First-principles data

r2SCAN predicts that tetragonal AlMoNb2 (P42/mmc) has a volume of 16.8 Å³/atom.

PBEsol predicts that orthorhombic N2NbTa (Imm2) (-2% (001) biaxial strain) (remark: doubtful) has a mean electronic relative permittivity of 21.80 and a long-wavelength refractive index (mean over directions) of 4.669.

MACE-MPA-0 (machine-learned potential) gives rhombohedral Au2BaSi (R3m) (remark: without LO-TO splitting) a top optical phonon of 211 cm-1.

r2SCAN predicts that tetragonal AuPdSn4 (I-4m2) has a density of states within about 0.2 eV of the Fermi level of 0.421 states/eV per atom.

r2SCAN+D3(BJ) gives SnBr2O3S2 (P3121) a volume of 21.5 Å³/atom.

r2SCAN gives scheelite-type samarium arsenate a net moment of 0.83 μB/atom.

vdW-DF-C09 gives rhombohedral tantalum (Ta) (R-3m) a density of states within about 0.2 eV of the Fermi level of 1.342 states/eV per atom and a mean Fermi velocity of 3.907 10⁵ m/s.

HSE06 predicts that NaBi2TaO6 (R3) (R3 order with 46% unlike pairs) has an energy of formation of -1.88 eV/atom.

PET-OMat-S (machine-learned potential) predicts that tetragonal AgAl2CuTe4 (I-4) has a volume of 29.7 Å³/atom.

EAM (force field) gives tetragonal AgNi8 (I4/mmm) a bulk modulus of 147 GPa.

PET-OMat-S (machine-learned potential) predicts that monoclinic Pb7S2Se2Te3 (C2/m) has a shear modulus (Hill average) of 19.53 GPa, a Young's modulus (Hill average) of 50.41 GPa, a Poisson's ratio (Hill average) of 0.290, a longitudinal speed of sound in a polycrystal of 2.919 km/s, a transverse speed of sound in a polycrystal of 1.587 km/s and an elastic Debye temperature of 167.0 K.

rev-vdW-DF2 predicts that monoclinic ReTe6Zr2 (C2/m) (remark: doubtful) has a spin polarisation near the Fermi level of -9.02 % and a largest spin moment on one atom of 0.759 μB.

CHGNet 0.3.0+D3(BJ) (machine-learned potential) predicts that 1T-SnSe2 (P-3m1) (remark: doubtful: it relaxed to a cell whose proportions differ from the given one's by over 8%) has a volume of 24.6 Å³/atom. In experiments on it, the volume is 25.73 Å³/atom (diffraction).

r2SCAN+SOC gives gamma′-AlCo3 (parallel spin configuration) a net moment of 1.07 μB/atom.

GAM gives WSSe (P3m1) (P3m1 order with 20% unlike pairs) (remark: doubtful: it includes the strain energy of another functional's geometry) an energy relative to the P3m1 order with 13% unlike pairs of -1.783 meV/atom.

MACE-MPA-0 (machine-learned potential) gives rhombohedral CuInS (R-3m) (remark: without LO-TO splitting) a top optical phonon of 394 cm-1.

AM05 predicts that MgCdSeTe (R3m) has a calculated smallest direct gap of 1.011 eV.

r2SCAN gives orthorhombic CuMgRbS2 (Cmme) a mean electron mass of 0.42 m_e.

r2SCAN+D3(BJ) gives TiSnPtS6 (R3) (-1% biaxial strain in the (0001) plane) a calculated band gap of 0.94 eV.

MACE-MPA-0 (machine-learned potential) predicts that tetragonal HgMgO4Zn2 (I-42m) has a lowest optical phonon at the zone centre (negative if imaginary) of 75.32 cm⁻¹.

r2SCAN predicts that VNi3Se4 (P-42m) has a volume of 19.2 Å³/atom.

v2-sregTM gives orthorhombic iron monoaluminide (FeAl) (Pnma) a density of states within about 0.4 eV of the Fermi level of 0.649 states/eV per atom, a spin polarisation near the Fermi level of -41.41 % and a largest spin moment on one atom of 2.090 μB. When FeAl (Pm-3m) is measured, the ordered moment is 0 μB (for Fe).

SevenNet-l3i5 (machine-learned potential) gives orthorhombic AlIn2Sb3 (Cmcm) (remark: doubtful: it relaxed to a cell whose proportions differ from the given one's by over 8%) an energy of formation of 0.00 eV/atom.

PBEsol gives monoclinic Cd4Se3Te (Cm) a volume of 29.7 Å³/atom.

r2SCAN predicts that rhombohedral LiO3Ru (R-3c) has a density of states within about 0.4 eV of the Fermi level of 0.607 states/eV per atom.

HSE06 gives Sn4Hg2S3Te3 (Pm) (at 4 GPa) a lattice constant a of 7.363 Å, a lattice constant b of 4.270 Å, a lattice constant c of 10.73 Å, a density of 6.842 g/cm³, a mean distance to the nearest neighbour of 2.669 Å and a shortest distance from Hg to its first shell of neighbours of 2.459 Å.

r2SCAN+D3(BJ) gives monoclinic C12H4Cl4S4 (P21/c) (3 GPa) a lattice constant a of 3.774 Å, a lattice constant b of 13.51 Å, a lattice constant c of 11.99 Å, a density of 2.276 g/cm³, a mean distance to the nearest neighbour of 1.404 Å and a shortest distance from C to its first shell of neighbours of 1.078 Å. Experimentally, C12H4Cl4S4 (P21/c) has a = 4.289, b = 13.968, c = 11.991 Å (single crystal, 123.1 K, single-crystal X-ray diffraction, on the paper's own axes).

r2SCAN gives In2B5P3As4 (R3m) (at 3 GPa) a density of 5.151 g/cm³, a mean distance to the nearest neighbour of 2.149 Å and a mean distance from the B site to its 4 nearest neighbours of 2.015 Å.

PBEsol gives trigonal Bi2Lu3P (P-3m1) an energy of formation of -0.99 eV/atom.

PBEsol gives Ruddlesden-Popper Sr2TiO4 (I4/mmm) (+0.5% biaxial strain in the (001) plane) a lowest optical phonon at the zone centre (negative if imaginary) of 111.5 cm⁻¹, a mean electronic relative permittivity of 5.044, a long-wavelength refractive index (mean over directions) of 2.246 and a birefringence (extraordinary less ordinary index) of -0.064. Experimentally, unstrained Sr2TiO4 (I4/mmm) has an electronic permittivity of 4.5 (powder, infrared reflectivity fit).

HSE06 predicts that monoclinic barium nitride (Ba3N2) (C2/m) has a calculated band gap of 0.00 eV.

mTASK predicts that triclinic C5H12Cl2N4OZn (P-1) (6 GPa) has a mean electron mass of 2.90 m_e.